Computed values

Calculations on tetragonal Ge2Sn3ZnO6 (space group No. 99) with rVV10 yield a calculated VBM–CBM gap of 1.15 eV.

Calculations on trigonal NbHf3C2Si2 (space group No. 156) with EV93 yield a calculated VBM–CBM gap of 0.00 eV.

With hybrid DFT (HSE06), we obtain for monoclinic PbCd4S3Te2 (space group No. 8) a calculated VBM–CBM gap of 1.90 eV.

With HSEsol, we obtain for Cr2Ga2SeS5 (space group Cm) (no spin) a calculated VBM–CBM gap of 0.00 eV.

With hybrid DFT (HSE06), we obtain for rhombohedral Cu4GeTe5 (space group No. 166) a calculated VBM–CBM gap of 0.00 eV.

Calculations on CsKGe2Sb2 (space group P3m1) (on the lattice of CsKGe2As2) with SCAN0 yield a calculated VBM–CBM gap of 1.70 eV.

With TM, we obtain for hexagonal HfMnGaC (hafnium manganese gallium carbide) (space group No. 187) a calculated VBM–CBM gap of 0.00 eV.

With GW (G0W0@PBEsol), we obtain for hexagonal ordered BCl1.5I1.5 (space group No. 174) (external pressure of 1 GPa) a calculated VBM–CBM gap of 4.50 eV.

With hybrid DFT (HSE06), we obtain for ScNi6Bi (space group P4/mmm) a calculated VBM–CBM gap of 0.00 eV.

Calculations on tetragonal diplatinum silicide (+1.2% (100) biaxial strain) with DFT (r2SCAN) yield a calculated VBM–CBM gap of 0.00 eV.

Calculations on monoclinic intermetallic La8Cu2Ag (space group No. 12) (lattice fixed to that of La8Au2Ag) with DFT-PBEsol yield a calculated VBM–CBM gap of 0.00 eV.

Calculations on monoclinic C2H4N2Se2 (space group No. 14) with evGW0@r²SCAN yield a calculated VBM–CBM gap of 3.91 eV.

Experimentally, MnAlGe (P4/nmm) has a band gap of 0 eV (metallic, no gap). With hybrid DFT (HSE06), we obtain for orthorhombic MnAlGe (manganese aluminum germanide) (space group No. 59) (ferromagnetic alignment) a calculated VBM–CBM gap of 0.00 eV.

With HSE06+D3(BJ), we obtain for triclinic C5H5BrNO4Re (space group No. 2) (external pressure of 1 GPa) a calculated VBM–CBM gap of 4.10 eV.

Calculations on monoclinic Li2CdTe2 (lithium cadmium telluride) (space group No. 11) (external pressure of 1.5 GPa) with hybrid DFT (HSE06) yield a calculated VBM–CBM gap of 1.62 eV.

With CAM-B3LYP, we obtain for Sn3PbO8 (space group Pm) (-1% biaxial strain in the (001) plane) a calculated VBM–CBM gap of 4.77 eV.

With PBEsol+D3(BJ), we obtain for triclinic C4H6O2S2 (space group No. 2) (external pressure of 3 GPa) a calculated VBM–CBM gap of 2.33 eV.

Calculations on orthorhombic AlIn3SbP2As (space group No. 46) (+2% (001) biaxial strain, out-of-plane dimension fixed) with hybrid DFT (HSE06) yield a calculated VBM–CBM gap of 0.62 eV.

With DFT-PBEsol, we obtain for rhombohedral YRhH6 (yttrium rhodium hydride) (space group No. 166) (-3% uniaxial deformation along [0001], cell otherwise fixed) a calculated VBM–CBM gap of 0.90 eV.

Measurements on unstrained AuIn2 (Fm-3m) find a band gap of 0 eV (a metal, no gap). Calculations on cubic intermetallic AuIn2 (space group No. 225) (-1.5% (110) biaxial strain) with hybrid DFT (HSE06) yield a calculated VBM–CBM gap of 0.00 eV.

With HSE06+D3(BJ), we obtain for monoclinic C18H12N2Se2 (space group No. 5) a calculated VBM–CBM gap of 3.62 eV.

With hybrid DFT (HSE06), we obtain for trigonal Al5GaB2N8 (space group No. 156) a calculated VBM–CBM gap of 4.81 eV.

With DFT (r2SCAN), we obtain for trigonal Hg3MgSe3Te (space group No. 156) (-3% (11-20) biaxial strain) a calculated VBM–CBM gap of 0.00 eV.

Calculations on monoclinic HgPb2S2Cl2 (space group No. 12) with hybrid DFT (HSE06) yield a calculated VBM–CBM gap of 3.05 eV.

Calculations on Al6N2P3As (space group P3m1) (-1% biaxial strain in the (0001) plane) with DFT-PBEsol yield a calculated VBM–CBM gap of 0.00 eV.

With MS0, we obtain for C8H28F10N4O2Ti2 (space group P21/c) (at 2.5 GPa) (remark: not the ground state) a calculated VBM–CBM gap of 1.13 eV.

Calculations on tetragonal YbSrTi2O6 (ytterbium strontium titanium oxide) (space group No. 121) (external pressure of 4 GPa) with hybrid DFT (HSE06) (remark: 4f levels left out) yield a calculated VBM–CBM gap of 3.88 eV.

With rev-vdW-DF2, we obtain for monoclinic PtMnSe3S (space group No. 6) (120° spiral magnetic order) a calculated VBM–CBM gap of 0.00 eV.

Measurements on PbSe0.5Te0.5 (alloy, Fm-3m) find a band gap of 0.3 eV (300 K, optical gap). With HSEsol, we obtain for orthorhombic ordered PbSe0.5Te0.5 (space group No. 31) a calculated VBM–CBM gap of 0.82 eV.

Calculations on monoclinic C14H24Pb2 (space group No. 12) with evGW0@r²SCAN yield a calculated VBM–CBM gap of 7.08 eV.

Calculations on cubic trisilver phosphate (-1.6% [001] uniaxial strain) with hybrid DFT (HSE06) yield a calculated VBM–CBM gap of 1.79 eV.

With vdW-DF, we obtain for triclinic CuAs2O6 (space group No. 2) (-2.4% uniaxial deformation along [010], cell otherwise fixed) a calculated VBM–CBM gap of 0.74 eV.